Sb4As2Se3 in C2/m
functional: DFT (PBEsol)
formation energy: -0.09 eV atom⁻¹

SnGe2SiC2 in P1
functional: r2SCAN meta-GGA
formation energy: 0.54 eV atom⁻¹

ZrSnGe2Si4O16 in Cm
functional: MS2
remark: doubtful: it includes the strain energy of another functional's geometry
formation energy: -2.43 eV atom⁻¹

Sn4Au in I41/a
functional: BEEF-vdW
remark: doubtful: it includes the strain energy of another functional's geometry
formation energy: 0.01 eV atom⁻¹
expt.: Sn4Au (Aea2): formation enthalpy -39.5 kJ/mol, or -0.0819 eV per atom (by solution calorimetry)

BaCu2P2 in P4/nmm
functional: vdW-DF-cx
remark: doubtful: it includes the strain energy of another functional's geometry
formation energy: -0.59 eV atom⁻¹

InGaBi2 in C2/m
functional: r2SCAN meta-GGA
remark: doubtful: it includes the strain energy of another functional's geometry
formation energy: 0.07 eV atom⁻¹

Sc3Ti3FeSb2 in P-62m
functional: TPSS
formation energy: -0.54 eV atom⁻¹

Hf3ZrCo4Zn4 in Cm
functional: PET-OMat-S (machine-learned potential)
formation energy: -0.38 eV atom⁻¹